DFT results

| Crystal | Space group | Case | Theory | Remark | Result | measured |
|---|---|---|---|---|---|---|
| AgLuFr2Br6 | #139 | substitutional I impurity at the Br site, 1 in every 18 substituted | HSE06 | - | computed widest gap near the Fermi level 4.088 eV; computed gap between filled and empty levels 4.088 eV | - |
| GaZnCa6(100) surface | #139 | t_film = 10.5 Å | HSE06 | - | work function 2.9 eV | - |
| Sn2PdPt3La2 | #156 | - | r2SCAN | - | formation energy -1.0 eV/atom | - |
| NiPdPtFe | #160 | - | r2SCAN | - | volume 14 Å³/atom | - |
| CrMo2WN4 | #187 | neutral missing W atom, 32-atom supercell | optB88-vdW | - | density of states within about 0.4 eV of the Fermi level 0.519 states/eV per atom | - |
| IrCaP | - | thin (100)-oriented layer, ca. 8 Å thick, in the ordered crystal's own setting, outermost Ca sites occupied by Ba | PBEsol | - | magnetic moment 0.0 μB/atom | - |
| UPS | #129 | substitutional Cl impurity at the S site, 1 in every 8 substituted | MS-B86bl | - | density of states within about 0.4 eV of the Fermi level 1.483 states/eV per atom; spin polarisation near the Fermi level 72.56 %; net spin moment of the cell 17.8 μB; largest spin moment on one atom 2.115 μB | - |
| Co4Ga3Sn | R-3m | neutral Co vacancy (next to 6 Co, 7 Ga and 1 Sn), 32-atom cell, from the pure elements | r2SCAN | doubtful | formation energy 0.0 eV | - |
| Al3CuY3 | #2 | neutral Cu-on-Al antisite (next to 3 Cu), 28-atom supercell | r2SCAN | - | density of states within about 0.4 eV of the Fermi level 0.755 states/eV per atom | - |
| Mn2BaGe2(100) surface | #139 | t_film = 4.0 Å | PBEsol | - | work function 3.2 eV | - |
| SrPo | Fm-3m | (001) surface, 16.9 Å film | HSE06 | - | computed band gap 2.4 eV | - |
| Pb2Ti6O(10-10) surface | #164 | t_film = 15.4 Å | r2SCAN | - | surface energy 1.3 J/m2 | - |
| ordered CaMg1.5Zn0.5 | #194 | - | PBEsol | - | density of states within about 0.4 eV of the Fermi level 0.593 states/eV per atom | - |
| Ag6LaSr2 | #191 | - | SevenNet-0 (machine-learned potential) | without LO-TO splitting | highest zone-center phonon 146 cm-1 | - |
| Cu2UP2(11-20) surface | #164 | t_film = 3.8 Å | LDA | - | magnetic moment 0.4 μB/atom | - |
| MoWS2Te2 | #11 | substitutional Sc impurity at the Mo site, 1 in every 4 substituted | SCAN | doubtful: it includes the strain energy of another functional's geometry | substitution energy -1.3 eV | - |
| ScZrNi4Al2 | P-6m2 | - | mBEEF | - | density of states within about 0.4 eV of the Fermi level 0.628 states/eV per atom | - |
| PbO2(100) surface | #12 | t_film = 7.8 Å | HSE06 | - | ionization potential 8.4 eV | - |
| Ga3InMg4Sr2 | #115 | neutral In-on-Ga antisite (4-fold site), supercell size: 30 atoms, reference: pure elements | PBEsol | - | formation energy -0.1 eV | - |
| cubic Mg2Ge | - | - | r2SCAN | - | lattice constant a 6.355 Å; density 3.138 g/cm³; mean distance to the nearest neighbour 2.752 Å; mean distance from Ge to its 8 nearest neighbours 2.752 Å | a = 6.378 Å (300 K), density 3.086 g/cm³ |
| Ge2As2Te5 | P-3m1 | Sb substituting for Ge, 1 in 8 | rVV10 | - | substitution energy 0.4 eV | - |
| SnAuMg2(110) surface | #123 | t_film = 11.5 Å | MS-B86bl | doubtful | density of states within about 0.2 eV of the Fermi level 0.407 states/eV per atom | - |
| Bi2Sb2STe5 | #10 | nanosheet, 2-layer slab | HSE06+D3 | - | mean distance to the nearest neighbour 2.992 Å; height between the outermost atoms 17.67 Å; mean spacing of the layers 10.25 Å | - |
| Ni5Ta | #65 | - | LDA | - | density of states within about 0.2 eV of the Fermi level 0.785 states/eV per atom | - |
| Chevrel-phase TlMo6S8 | - | substitutional Cl impurity at the S site (3-fold site), 1 in every 16 substituted | r2SCAN | - | substitution energy -0.5 eV | - |
| Sc4YMg(110) surface | #123 | t_film = 9.4 Å | r2SCAN+D3(BJ)+SOC | - | work function 3.0 eV | - |
| PdW4Ta5 | #123 | - | PET-MAD-S 1.6 (machine-learned potential) | - | bulk modulus 188 GPa | - |
| Ba2IrO3 | Immm | - | SevenNet-0 (machine-learned potential) | - | formation energy -1.9 eV/atom | - |
| Ba2Cd | I4/mmm | (110) surface, 14.8 Å film | LDA | - | density of states within about 0.2 eV of the Fermi level 1.185 states/eV per atom | - |
| Al5Cu4Ni | #123 | - | HSE06 | doubtful: it includes the strain energy of another functional's geometry | formation energy -0.3 eV/atom | - |
| BiPd4As3(010) surface | #44 | t_film = 12.0 Å | HSE12s | doubtful: it includes the strain energy of another functional's geometry | surface energy 0.9 J/m2 | - |
| W2Ta2SSe7 | #6 | substitutional In impurity at the W site (next to 2 S and 4 Se), 1 in every 8 substituted | r2SCAN+rVV10 | - | lattice constant a 5.865 Å; lattice constant b 3.399 Å; lattice constant c 12.93 Å; mean distance from the doped site to its 6 nearest neighbours 2.708 Å; change in volume per atom 1.870 % | - |